Simulation summary

rock-salt BaSe (space group Fm-3m) / GGA-PBEsol / calculated band gap: 1.77 eV [measured: band gap 3.58 eV]
Ba2ZrTiO6 (space group Amm2, No. 38), [010], [100] shear strain component = +3.38% / PBE+U / calculated band gap: 2.87 eV [measured: unstrained Ba2ZrTiO6 (alloy, Pm-3m): band gap 3.3 eV (diffuse reflectance)]
Ag12Sn3Sb (space group Pmm2, No. 25), -3% strain applied along the [100] axis / GGA-PBEsol / calculated band gap: 0.00 eV
CuAu (space group P4/mmm, No. 123), constrained to the CuIn lattice / GGA-PBEsol / calculated band gap: 0.00 eV
PbSi4C5 (space group R3m, No. 160), +1% strain applied along the [0001] axis / GGA-PBE / calculated band gap: 0.00 eV
defect chalcopyrite ZnGa2Se4, (001)-plane biaxial strain: +3% / LDA / calculated band gap: 1.37 eV [measured: unstrained ZnGa2Se4 (I-4): band gap 2.47 eV (powder, 295 K, diffuse reflectance)]
VMoSi4 (space group F222) / GGA-PBEsol / calculated band gap: 0.00 eV
NaBeAs (space group P63/mmc), started as P63/mmc / AM05 / calculated band gap: 1.31 eV
HfSSe (space group P-3m1) / r2SCAN+rVV10 / calculated band gap: 0.64 eV
Mg2GePBr3 (space group P4/mmm), on the lattice of Mg2SnPBr3 / PBE+D3 / calculated band gap: 0.00 eV
CaMgF4 (space group P4/mmm, No. 123) / HSE / calculated band gap: 8.49 eV
CaTiO3 (space group P4mm, No. 99) / HSE / calculated band gap: 3.87 eV [measured: CaTiO3 (perovskite, Pnma): band gap 3.49 eV (commercial sample)]